Computed values

HfMgZn4 (Pmma) (+1.5% biaxial strain in the (001) plane) was studied in vdW-DF-cx, where its N(E) within ~0.4 eV of E_F equals 0.492 states/eV per atom.
Within PET-OMat-S (machine-learned potential), Ga7N2P3As2 (Imm2) is found to have a mean atomic volume of 18.7 Å3/atom.
Within HSE06@PBE, SnGe2O6 (C2) ((001) in-plane biaxial strain of +2.4%) is found to have a theoretical min. direct gap of 4.581 eV.
Within PBE+U, EuSr2WO6 (P21/c) is found to have a net magnetization of 0.70 μB/atom.
Ge3CO8 (C2) was studied in PBEsol, where its average distance from the Ge site to its 4 nearest neighbors equals 1.765 Å.
Hf2ZrNbO8 (Pmm2) (uniaxial strain ∥ [001]: -1.2%) was studied in PBEsol, where its longest Zr–neighbour distance in the first coordination sphere equals 2.077 Å and its ⟨ε_⊥⟩ equals 0.149 %.
Within PBEsol+SOC, a two-dimensional structure of ordered NbMoS2.5Se1.5 is found to have a WF of 5.80 eV.
Within PBEsol, Au2GeCO (Amm2) is found to have a N(E) within ~0.2 eV of E_F of 0.274 states/eV per atom.
Within PBE, Ba2CaWO6 (I4/m) ((110) in-plane biaxial strain of -1.2%) (remark: doubtful) is found to have a hole conductivity effective mass (directional harmonic mean) of 2.225 m0.
Within PBEsol, CuAu-I ordered In0.5Ga0.5As (P-4m2) is found to have a lowest zone-centre optic mode frequency (negative when imaginary) of 57.86 1/cm.
Within LAK, ordered Ba0.5Sr0.5RuO3 (Imm2) (remark: doubtful: it includes the strain energy of another functional's geometry) is found to have a formation enthalpy of -2.11 eV/atom.
beta-Si3N4 (P63/m) (+0.8% biaxial strain in the (11-20) plane) was studied in PBEsol, where its mean atomic volume equals 10.6 Å3/atom. Measurements on unstrained Si3N4 (P63/m) find a volume of 10.39 Å³/atom (200 K, diffraction).
Within MACE-MPA-0 (machine-learned potential), TiTaIr4 (F-43m) (remark: without LO-TO splitting) is found to have a highest Γ-point phonon frequency of 293 1/cm.
ordered Ta0.4Nb0.6C (P-6m2) was studied in PET-OMat-S (machine-learned potential) (remark: without LO-TO splitting), where its highest Γ-point phonon frequency equals 645 1/cm.
SnWO5 (I4mm) was studied in LDA, where its mean atomic volume equals 18.5 Å3/atom.
Ga2Al3PSb4 (R3m) (+2% biaxial strain in the (0001) plane) was studied in r2SCAN, where its strain energy equals 8.547 meV/atom and its mean biaxial stress (tension positive) equals 2.461 GPa.